Simulation summary

tetragonal Mo4CoP [I422] / TM / near-Fermi-level density of states (DOS, window half-width ≈ 0.2 eV): 0.938 states/eV per atom
hcp Au [P6_3/mmc], initially HCP / HISS+SOC / near-Fermi-level density of states (DOS, window half-width ≈ 0.2 eV): 0.261 states/eV per atom / average electron speed at the Fermi level: 14.76 10⁵ m/s
cubic ScNi4Au [F-43m], uniaxially strained by +3.6% along [111] / PBEsol / computed energy gap: 0.0 eV
orthorhombic ZnCdTe2 [Pmn2_1] / LDA / computed energy gap: 0.8 eV
hexagonal Cu5Si [P-62m], uniaxially strained by -3% along [11-20] / PBEsol / softest optical mode frequency at q = 0 (negative if unstable): 109.0 cm⁻¹
ScAu2NiB [P4/mmm] / r2SCAN / heat of formation: -0.2 eV per atom
monoclinic CsCu3S2 [C2/m] / HSE06 / atomic volume: 20 Å³/atom
tetragonal RbPbI3 [I4/mcm] / PBEsol (remark: without LO-TO splitting) / highest-frequency Γ mode without LO–TO splitting: 116 cm⁻¹
orthorhombic TiGaSi [Cmcm], under 9 GPa / HSE06 / atomic volume: 14 Å³/atom
tetragonal TeO2F2 [P4/mmm] / r²SCAN+rVV10 / maximum zone-centre vibrational frequency of the computational cell: 982.4 cm⁻¹
orthorhombic SrHfO3 [Cmcm], (001) in-plane biaxial strain of +2%, no out-of-plane cell relaxation / TPSSh / computed Eg (direct): 4.960 eV; vs lab value: SrHfO3 (Pnma): band gap 6.1 eV (film, spectroscopic ellipsometry)
CrB-type SrSi [Cmcm] / HISS / computed energy gap: 0.0 eV
Co2HfV [P4/mmm] / r²SCAN-L / near-Fermi-level density of states (DOS, window half-width ≈ 0.4 eV): 0.800 states/eV per atom / spin polarization around the Fermi energy: 77.20 % / largest on-site spin moment: 1.197 μB / excess enthalpy over a mechanical mixture of Pm-3m CoV and Pm-3m CoHf: 59.99 meV atom⁻¹
3R-NbS2, (0001) in-plane biaxial strain of +1%, no out-of-plane cell relaxation / GFN1-xTB (tight binding) (remark: doubtful: it relaxed to a cell whose proportions differ from the given one's by over 8%) / near-Fermi-level density of states (DOS, window half-width ≈ 0.2 eV): 1.464 states/eV per atom / average electron speed at the Fermi level: 1.109 10⁵ m/s / ΔE vs. the undeformed cell: 1.931 meV atom⁻¹ / avg. in-plane stress (+ = tension): 1.397 GPa
tetragonal HfPt5Al [P4/mmm] / r2SCAN / phonon-limited in-plane resistivity ρab at 300 K: 7.219 uOhm cm / e-ph resistivity at 300 K (I ∥ c): 16.56 uOhm cm / EPC constant λ: 0.157 / electron mean free path λ (300 K): 27.04 nm
Ag2TlBiCl6 [R3] / r2SCAN / atomic volume: 28 Å³/atom
CsCl-type PdIn, uniaxially strained by +1.6% along [110] / mBEEF / near-Fermi-level density of states (DOS, window half-width ≈ 0.2 eV): 0.308 states/eV per atom / average electron speed at the Fermi level: 11.19 10⁵ m/s / ΔE vs. the undeformed cell: 1.105 meV atom⁻¹ / tension-positive uniaxial stress: 1.780 GPa
trigonal In2Al4P3As3 [P3m1] / LDA / atomic volume: 23 Å³/atom
hexagonal Ti6InSn [P-6m2] / MACE-MPA-0 (machine-learned potential) (remark: without LO-TO splitting) / highest-frequency Γ mode without LO–TO splitting: 198 cm⁻¹
Nb3Rh [Pm-3n] / HSE06 / computed energy gap: 0.0 eV; vs lab value: band gap 0 eV (a metal, no gap)
rhombohedral InTi2C [R3m] / r²SCAN+SOC / near-Fermi-level density of states (DOS, window half-width ≈ 0.2 eV): 0.296 states/eV per atom / average electron speed at the Fermi level: 4.627 10⁵ m/s
hexagonal MgZnO2 [P-6m2], uniaxially strained by +2.4% along [1-100], zero transverse strain / LDA / computed Eg (direct): 2.127 eV; vs lab value: MgZnO2 (alloy, P63mc): band gap 4.5 eV (film)
rhombohedral InAl2BSb4 [R3m] / MACE-MPA-0 (machine-learned potential) / bulk modulus B0: 52 GPa
monoclinic In3AlSbPAs2 [Cm] / r2SCAN (remark: doubtful: the gap is so narrow that the bands may be inverted) / harmonic average of the effective mass of holes over crystal directions: 0.085 m₀